DFT results

AlCu2Ag (F-43m) / SevenNet-0 (machine-learned potential) (remark: without LO-TO splitting) / highest phonon wavenumber at q = 0 (without LO–TO splitting): 240 cm^-1
TiZrPb2O6 (R3m) / BLYP / ΔE (vs. P4/mmm phase): -39.50 meV/atom
Mg3ZnO4 (R-3m) / GGA-PBE / ΔHf: -2.37 eV atom⁻¹
CuSrSb (P6_3/mmc), +3% isotropic strain within the (0001) plane / GGA-PBEsol / density of states within about 0.2 eV of the Fermi energy: 0.035 states/eV per atom / strain energy: 18.20 meV/atom
AlGdO3 (P3m1) / DFT-LDA / average electron effective mass: 0.35 m₀
CuNa2LiSe2 (P-6m2) / PBEsol0 / calculated VBM–CBM gap: 2.15 eV
NaCl-type CsI, +3% isotropic strain within the (001) plane / GGA-PBE / average volume per atom: 63.9 Å³/atom [expt.: unstrained CsI (Pm-3m): volume 47.62 Å³/atom (diffraction)]
Zn2CdMgS4 (P3m1) / PBE+D3(BJ) / average electron effective mass: 0.18 m₀
Cd2Mg2SeTe3 (Cm), uniaxial strain ∥ [001]: -0.8% / GGA-PBEsol / calculated direct band gap: 1.239 eV
LiAsSe2 (Cc) / r2SCAN meta-GGA / average volume per atom: 22.6 Å³/atom [expt.: volume 21.74 Å³/atom (100 K, diffraction)]
PtPd3CuAl3 (P4mm), -3.6% biaxial strain in the (100) plane / SevenNet-0 (machine-learned potential) / average volume per atom: 14.3 Å³/atom
ScTiBe2Si2 (P-3m1), pressurized to 4 GPa / GGA-PBEsol / density of states within about 0.2 eV of the Fermi energy: 0.357 states/eV per atom